We ran GGA-PBE on the (100) face of As1 Mn1 W1 in P4/nmm (5.7 Å thick layer) (remark: doubtful) and found that its density of states within about 0.2 eV of the Fermi energy is 1.143 states/eV per atom.

As measured, PtSb2 (Pa-3) has a formation enthalpy of -161 kJ/mol (at 298 K, by direct synthesis calorimetry). When pyrite-type PtSb2 in Pa-3 is calculated with GGA-PBE, the ΔH$_f$ is -0.47 eV atom⁻¹.

When the (10$\bar{1}$0) face of R8 germanium in R$\bar{3}$ (d$_{slab}$ = 3.6 Å, hydrogen termination) is calculated with GGA-PBEsol, the ionization potential (IP) is 5.39 eV.

We ran GGA-PBEsol on a Sb substitutional on Te (Sb$_{Te}$) (4-fold site) in a sheet of lanthanum tritelluride (LaTe$_3$) (substitution level 1/24) (remark: doubtful) and found that its work function is 5.54 eV.

When neutral Ga on the B site (Ga$_{B}$) (site 3 of 4) in As7 B4 Ga3 in Cm (42-atom supercell) is calculated with GGA-PBEsol (remark: doubtful), the theoretical electronic gap between occupied and empty levels is 0.252 eV.

When the (10-11) surface of GeSb2Te4 in R-3m (7.3 Å film) is calculated with GGA-PBE, the specific surface energy is 0.21 J/m^2.

When the (010) face of C1 Hf2 N2 Zr1 in Imm2 (4.5 Å thick layer) is calculated with GGA-PBEsol, the density of states within about 0.2 eV of the Fermi energy is 0.391 states/eV per atom.

We ran GGA-PBE on BiSbNb2Cl16 in C2 and found that its harmonic average of the effective mass of holes over crystal directions is 1.787 mₑ.

When the (010) face of N5 Nb3 V2 in Amm2 (14.3 Å thick layer) is calculated with GGA-PBE, the density of states within about 0.2 eV of the Fermi energy is 0.373 states/eV per atom.

When the (010) face of Ge1 Mo1 Si5 W2 in Cm (6.9 Å thick layer) is calculated with GGA-PBE, the density of states within about 0.2 eV of the Fermi energy is 0.725 states/eV per atom.

When the (100) face of Ge1 Si1 W1 in Cmcm (9.3 Å thick layer) is calculated with r²SCAN+rVV10, the work function is 4.47 eV.

When an atomically thin sheet of Bi2 Mn1 Te4 is calculated with LDA (VWN), the maximum local spin moment is 4.299 μ_B.